| Formula | Symmetry | Functional | Volume per atom [Å^3/atom] | observed |
|---|---|---|---|---|
| BaAsO₂I | Cmcm | r2SCAN+rVV10 | 23.2 | - |
| Ba₃LiN | P6₃/mmc | PBE | 40.6 | - |
| Pb₂Y₂Ba | I4/mmm | PBE | 36.9 | - |
| Be₄BaSi₃ | P4/mmm | r2SCAN | 16.7 | - |
| yttrium oxyselenide | P-3m1 | HSE06 | 17.2 | - |
| ReBi₃O₈ | I2₁3 | r2SCAN | 16.2 | - |
| thallium pertechnetate | I4₁/a | r2SCAN | 17.9 | - |
| CsCl-type nickel beryllide | - | PBE | 8.9 | - |
| InLaO₂ | R-3m | r2SCAN | 19.1 | - |
| Ni₃Ba₂N₂ | Cmce | r2SCAN+rVV10 | 19.0 | - |
| Ir₂LaP₂ | P4/nmm | r2SCAN | 17.0 | - |
| potassium tetrachloroborate | P2₁ | r2SCAN+rVV10 | 25.1 | - |
| Ni₃As | Pm-3m | PBE | 11.6 | - |
| BCT-zinc oxide | - | r2SCAN+rVV10 | 12.2 | ZnO (P63mc): volume 11.90 Å³/atom (298 K, diffraction) |
| cubic indium nitride | - | r2SCAN+rVV10 | 15.5 | InN (P63mc): volume 15.39 Å³/atom (diffraction) |
| BiKCs₂F₆ | R-3 | r2SCAN | 21.9 | BiKCs2F6 (Fm-3m): volume 21.83 Å³/atom (diffraction) |